Computed values

Formula & Space group & System & experiment & Functional & Result \\
\hline
InAl2P3 & Imm2 & at 4 GPa & - & PBEsol+D3(BJ) & calculated smallest valence-to-conduction band gap at the same k-point 1.485 eV \\
P2Rh2Sr & P3221 & - & - & DFT-HSE06 & calculated smallest valence-to-conduction band gap at the same k-point 0.648 eV \\
BiGe2SbSe5 & Cm & -0.5% strain applied along the [100] axis & - & LAK & calculated smallest valence-to-conduction band gap at the same k-point 0.406 eV \\
SrPb5S6 & C2/m & - & - & DFT-r2SCAN & calculated smallest valence-to-conduction band gap at the same k-point 1.324 eV \\
AgCl3Na2 & Immm & +2% biaxial strain parallel to (001) & - & PBE0 & calculated smallest valence-to-conduction band gap at the same k-point 5.159 eV; strain energy 2.613 meV per atom; average in-plane normal stress (+ tensile, − compressive) 0.924 GPa \\
KO4Rb2Tc & I-4 & - & - & r²SCAN0 & calculated smallest valence-to-conduction band gap at the same k-point 3.550 eV \\
GaTe & R3m & - & GaTe (P63/mmc): smallest direct gap 1.45 eV (film, optical transmission) & r²SCAN+rVV10 & calculated smallest valence-to-conduction band gap at the same k-point 1.063 eV \\
CsLiZnO2 & I-4m2 & - & - & DFT (LDA) & calculated smallest valence-to-conduction band gap at the same k-point 2.439 eV \\
As2Ga7Sb5 & R3m & - & - & PBE0+SOC & calculated smallest valence-to-conduction band gap at the same k-point 0.525 eV \\
ordered CuAlSe1.5Te0.5 & C2 & - & - & DFT (LDA) & calculated smallest valence-to-conduction band gap at the same k-point 0.915 eV \\
InS & Pnnm & -0.5% biaxial strain parallel to (100) & unstrained InS (Pnnm): smallest direct gap 2.44 eV (single crystal, 300 K, optical measurements) & DFT-HSE06 & calculated smallest valence-to-conduction band gap at the same k-point 2.608 eV \\
AgGa4InS4Se4 & P-42m & - & - & SCAN0 & calculated smallest valence-to-conduction band gap at the same k-point 2.500 eV \\